According to DFT-r2SCAN, PtAg (P-3m1) (at the lattice parameters of AuAg) has an avg. NN distance rNN of 2.885 angstrom and a mean distance between the platinum site and the 12 closest atoms of 2.895 angstrom.

At the DFT (LDA) level, KAsF6 (R-3) (-1.5% uniaxial strain along [0001]) shows a strain-induced change in total energy of 0.693 meV per atom and a σ (uniaxial, tension positive) of -1.237 GPa.

At the r²SCAN+D3(BJ) level, 1T-titanium disulfide ([11-20]–[1-100] shear strain: +1.12%) (remark: without LO-TO splitting) shows an ω_max(Γ) of 380 cm-1.

According to DFT-HSE06, LaNi2As2 (P-3m1) has a calculated electronic band gap of 0.0 eV.

At the DFT-r2SCAN level, HfGe2 (Cmcm) shows a cell length a of 3.784 angstrom, a b-axis lattice constant of 15.03 angstrom, a unit-cell parameter c of 3.754 angstrom, a crystallographic density Dx of 10.07 g cm⁻³, an avg. NN distance rNN of 2.670 angstrom and a min. Hf–1NN distance of 2.759 angstrom. In experiments on HfGe2 (Cmcm), a = 3.815, b = 15.004, c = 3.78 Å (diffraction, on the paper's own axes).

At the DFT-r2SCAN level, zinc metatitanate (P-1) shows a longest O–neighbour distance in the first coordination sphere of 2.183 angstrom.

At the DFT-PBEsol level, Rb3KN4F2 (Cm) shows a mean density of states in a window of roughly ±0.4 eV centred on EF of 0.398 states/eV per atom, a Hill shear modulus of 12.05 GPa, a Hill Young's modulus EH of 30.92 GPa, a maximum zone-centre vibrational frequency of the computational cell of 1904 cm-1, an energy relative to the composition-weighted average of K2N2F and Rb2N2F in their C2/m forms of 2.835 meV per atom and a Poisson's ratio (Hill) of 0.283.

According to rVV10, PdSnSe4 (C2/m) has a K0 of 46 GPa.

According to DFT-HSE06, LuAu4Sn (P6/mmm) has a mean atomic volume of 20 Å^3/atom.

According to DFT-HSE06, SiGeO4 (P1) has a lowest ω_opt(Γ) (< 0 if imaginary) of 58.52 cm-1.

According to r²SCAN+rVV10, Y4RuCo (I422) has a mean density of states in a window of roughly ±0.2 eV centred on EF of 1.042 states/eV per atom.

According to DFT-r2SCAN, Sr2TaNbF14 (Pm) has a mean atomic volume of 13 Å^3/atom.

According to DFT-PBEsol, Ga2Al2As3Sb (R3m) has a mean atomic volume of 24 Å^3/atom.

At the DFT-r2SCAN level, Au3PS4 (P-43m) shows a mean atomic volume of 21 Å^3/atom.

At the rev-vdW-DF2 level, InGaS2 (Cm) shows a calculated electronic band gap of 1.3 eV.

According to DFT-HSE06, GdPd2In (Immm) has a mean atomic volume of 20 Å^3/atom. In the lab, GdPd2In (Fm-3m) shows a volume of 19.27 Å³/atom (diffraction).

At the DFT-r2SCAN level, Cu2SiS2Te (Imm2) shows a maximum zone-centre vibrational frequency of the computational cell of 523.7 cm-1.

At the GW (G₀W₀@r²SCAN) level, 15R-zinc sulfide (uniaxially strained by +3.6% along [11-20]) shows a calculated electronic band gap of 3.4 eV. Measurements on unstrained ZnS (cubic, F-43m) find a band gap of 3.67 eV (298 K).

At the r²SCAN+D3(BJ) level, In3GaSe2S2 (Cm) (external pressure of 6 GPa) (remark: without LO-TO splitting) shows an ω_max(Γ) of 311 cm-1.

At the DFT-PBEsol level, Pd2CuAl (I4/mmm) shows a C13 of 164.7 GPa, a C33 of 209.6 GPa, a C44 of 101.3 GPa, a directionally averaged bare plasma frequency of 6.942 eV, an in-plane Drude plasma frequency of 5.882 eV and an ωp ∥ c of 8.683 eV.

According to DFT (LDA), YTiIr2 (P4/mmm) has a formation energy per atom of -0.8 eV/atom.

According to DFT-PBEsol, InAl2P2As (P3m1) has a K0 of 74 GPa.

According to DFT-HSE06, CPb3 (P3m1) has a formation energy per atom of 0.8 eV/atom.

According to WC, Sn2GeSi (R3m) ((0001) biaxial strain, ε = -3%) has a calculated electronic band gap of 0.0 eV.

At the r²SCAN+rVV10 level, HgCrF6 (R-3) shows a largest on-site spin moment of 1.718 μB.

At the r²SCAN+D4 level, Te3SeO8 (Ama2) shows a formation energy per atom of -1.0 eV/atom.

According to optPBE-vdW, Y3Cu3SiGe2 (P-62m) has a formation energy per atom of -0.7 eV/atom.

At the DFT-HSE06 level, MgLu3O (Pm-3m) shows a K0 of 75 GPa.

According to DFT-PBEsol, Ni4GaAlSn2 (Pmmm) has a crystallographic density Dx of 8.668 g cm⁻³, an avg. NN distance rNN of 2.599 angstrom, a cell length a of 3.111 angstrom, a b-axis lattice constant of 4.179 angstrom, a unit-cell parameter c of 8.384 angstrom and a mean distance between the nickel site and the 8 closest atoms of 2.607 angstrom.

At the DD-r²SCANH level, potassium aluminate (Pna21) (at the lattice parameters of AgAlO2) shows a calculated electronic band gap of 8.5 eV.

According to DFT (LDA), SrCu2O2 (I41/amd) has a mean atomic volume of 14 Å^3/atom.

At the DFT-r2SCAN level, Mg3InN (Pm-3m) (remark: without LO-TO splitting) shows an ω_max(Γ) of 438 cm-1.